Q: What does PBEsol, harmonic give for Rh2ZnH2 (I4/mmm) (element: H)?
A: The lowest Γ-point optical phonon frequency (PBEsol, negative if imaginary) is -127 cm^-1, the ω_max(Γ) (PBEsol, no NAC) is 914 cm^-1, the lowest cell-doubling zone-boundary phonon frequency from PBEsol (imaginary frequencies given as negative) is -153 cm^-1 and the ω_max (PBEsol phonons) is 960 cm^-1.

Q: What does LDA give for SnO2 (C2/m)?
A: The static dielectric constant ε0 is 10.2.
In the lab, SnO2 (cassiterite, P42/mnm) shows a static permittivity of 13 (natural mineral, dielectric-liquid separation method).

Task: estimate the r2SCAN result for HoCuSnCl6 (R-3).
Answer: crystallographic density Dx 3.53 g cm⁻³ and decomposition energy ΔEd (compound minus competing phases) 33 meV atom⁻¹

Task: estimate the r2SCAN result for Ba2PdH5 (I4mm).
Answer: V/N 16.4 Å³ per atom

Task: estimate the r²SCAN+rVV10 result for SrGeO3 (P-1).
Answer: V/N 16.0 Å³ per atom
As measured, SrGeO3 (C2/c) has a volume of 15.91 Å³/atom (293 K, diffraction).

Q: What does r²SCAN+U give for Li2VO3 (Cmcm) (remark: the magnetic order is undecided)?
A: The maximum local magnetic moment is 0.74 μB, the magnetization is 0.00 T and the energy of the lowest non-ferromagnetic order relative to the ferromagnetic state is 0.0 meV per magnetic atom.

Task: estimate the r²SCAN+rVV10 with independent particles and HSE06's gap, at long wavelengths result for LiBeP (P4/nmm).
Answer: IPA birefringence Δn(0) in the static limit 0.122 and index of refraction n(λ → ∞) at the independent-particle level 2.81

Task: estimate the r2SCAN result for SrPt2Al2 (P4/nmm).
Answer: crystallographic density Dx 8.94 g cm⁻³, decomposition energy ΔEd (compound minus competing phases) 11 meV atom⁻¹, cohesive energy per atom 5.13 eV atom⁻¹ and DOS at the Fermi level 0.47 per eV per atom

Q: What does r²SCAN's bands with HSE06's correction to the gap (with spin-orbit coupling) give for ordered PtSe0.5S0.5 (P-4m2) (temperature: 300, doping: 20)?
A: The calculated signed energy gap Eg including SOC (negative for overlapping bands) is 1.29 eV.

Q: What does PBEsol give for K2SrCu (R-3m)?
A: The magnetic moment per atom is 0.00 μB/atom.

Q: What does r2SCAN give for Ba2HfO4 (I4/mmm)?
A: The electron effective mass for density of states calculations is 0.56 m₀, the minimum directional electron effective mass is 0.49 m₀, the effective electron mass mn* in the direction of largest mass is 0.78 m₀, the interband spacing to the next-higher band at the electron band edge is 0.26 eV, the valence-band DOS effective mass is 4.95 m₀ and the minimum eigenvalue of the hole effective-mass tensor is 0.94 m₀.

Q: What does PBEsol give for YGa2 (P6/mmm)?
A: The V/N is 20.2 Å³ per atom.
Experiment gives it a volume of 21.05 Å³/atom (diffraction).